Compound, Symmetry, System, Functional, Result, measured
cadmium sulphide, No. 186, -, PBE, cell length a 4.192 angstrom; c 27.36 angstrom, -
gallium(III) phosphide, -, "(11-20)-oriented film, about 8 Å thick, with As for the outermost P", PBE, "calculated direct gap Eg,dir 1.866 eV", -
niobium mononitride, -, "(11-20)-oriented film, about 9 Å thick, with Sc for the outermost Nb", PBEsol, D(E) averaged from about 0.2 eV below to about 0.2 eV above EF 0.393 states/eV per atom, -
magnesium metasilicate, No. 12, -, RPBE, volume 10.7 Å3/atom, MgSiO3 (Pbca): volume 10.39 Å³/atom (diffraction)
ThRhGa, No. 157, -, r²SCAN+SOC, D(E) averaged from about 0.4 eV below to about 0.4 eV above EF 0.600 states/eV per atom, -
gallium(II) sulfide, No. 166, "2D form, 2 layers", PBE0+D3(BJ)-ATM, calculated band gap Eg 3.66 eV, "GaS (3-layer polytype, R-3m): band gap 2.55 eV (film, room-temperature photoluminescence)"
4H-SiC, P63mc, "(10-10) surface, 10.7 Å film, hydrogen-capped", PBE, centre-to-centre vertical distance between the film's highest and lowest atoms other than hydrogen 9.793 angstrom; minimum interatomic distance excluding H atoms 1.883 angstrom, -
Si3Ge3N8, No. 146, "neutral Ge-on-Si antisite, 28-atom cell", PBEsol, average outward breathing displacement of the defect's nearest neighbours 0.090 angstrom; largest displacement of a host atom 0.097 angstrom, -